Calculated properties

* Ge1 Si1 (R-3m): HSE06 calculated least direct gap 1.19 eV
* Be1 O3 Pd1 (R-3c): HSE06 calculated least direct gap 1.66 eV
* NF3 (R3m): HSE06 calculated least direct gap 9.04 eV
* As2 Cs1 In1 Zn1 (I-4m2): HSE06+D3 calculated least direct gap 0.83 eV, density 5.79 g/cm³, energy above competing phases -21 meV/atom
* ZnGa2GeN4 (I-42m): HSE06 calculated least direct gap 2.99 eV [lab value: ZnGa2GeN4 (alloy, P63mc): band gap = 3.02 eV]
* magnesium germanium nitride (I-42d): HSE06 calculated least direct gap 4.00 eV, density 4.44 g/cm³, energy above competing phases 29 meV/atom [lab value: MgGeN2 (Pna21): band gap = 4.28 eV (film, optical transmittance), density = 4.41 g/cm³ (X-ray density, X-ray powder diffraction)]
* F6 N1 O1 Sb1 (P2_1): HSE06 calculated least direct gap 5.11 eV
* copper titanate (Imm2): r²SCAN+U calculated least direct gap 0.97 eV
* Bi3 Ge3 S3 Se9 Y1 (R3c): HSE06 calculated least direct gap 1.89 eV
* S3 Ta1 Tl1 (Pnma): HSE06 calculated least direct gap 0.94 eV [lab value: band gap = 0.78 eV (chain structure of edge-sharing double octahedra, powder, optical measurement)]
* Ba2 Cd1 Te3 (Pnma): HSE06 calculated least direct gap 2.16 eV
* Ca1 F1 La1 O3 (Cm): HSE06 calculated least direct gap 5.83 eV